DFT results

- nickel titanium oxide (NiTiO3) (R3c): PET-OMat-S (machine-learned potential) V/N 10.4 Å3/atom; vs experimental value: NiTiO3 (R-3): volume 10.08 Å³/atom (diffraction)
- zirconium niobium carbide (Zr3Nb2C5) (I4/mmm): PET-MAD-S 1.6 (machine-learned potential) V/N 12.3 Å3/atom
- sodium platinum oxide (Na4PtO4) (I4/m): PBE V/N 13.8 Å3/atom
- alpha-Si3N4 (P31c), +1% biaxial strain in the (11-20) plane: MACE-MPA-0 (machine-learned potential) V/N 10.8 Å3/atom; vs experimental value: unstrained Si3N4 (P31c): volume 10.49 Å³/atom (diffraction)
- NbSiC2 (P63mc): PET-OMat-S (machine-learned potential) V/N 12.5 Å3/atom
- In3PAs2 (Imm2): GFN1-xTB (tight binding) V/N 27.5 Å3/atom
- In2TeSe (R3m): PBE+D3(BJ) V/N 32.0 Å3/atom
- NaHZnSiO4 (P212121), +1.5% biaxial strain in the (100) plane: PET-OMAD-S (machine-learned potential) V/N 11.8 Å3/atom
- alpha-cristobalite GeO2 (P41212): PBEsol V/N 14.9 Å3/atom; vs experimental value: GeO2 (P42/mnm): volume 9.22 Å³/atom (diffraction)
- TiCr2Sn6 intermetallic (C222): SevenNet-l3i5 (machine-learned potential) V/N 21.0 Å3/atom
- PtMnSb (I-4m2): PBEsol (remark: not the ground state) V/N 19.5 Å3/atom; vs experimental value: PtMnSb (F-43m): volume 19.81 Å³/atom (diffraction)
- HfSiO4 (F-43m), -2.4% uniaxial strain along [111]: r2SCAN+SOC V/N 22.8 Å3/atom; vs experimental value: unstrained HfSiO4 (I41/amd): volume 10.73 Å³/atom (diffraction)
- CsCl-type TlBr (Pm-3m): PBEsol V/N 29.8 Å3/atom; vs experimental value: volume 31.52 Å³/atom (diffraction)
- Hg5S2Se2Te (C222): PBEsol V/N 28.6 Å3/atom
- lanthanum iodide (LaI3) (P63/m): PBEsol V/N 38.8 Å3/atom
- LaPb3 intermetallic (Pm-3m): PET-OMAD-S (machine-learned potential) V/N 29.5 Å3/atom; vs experimental value: volume 29.52 Å³/atom (diffraction)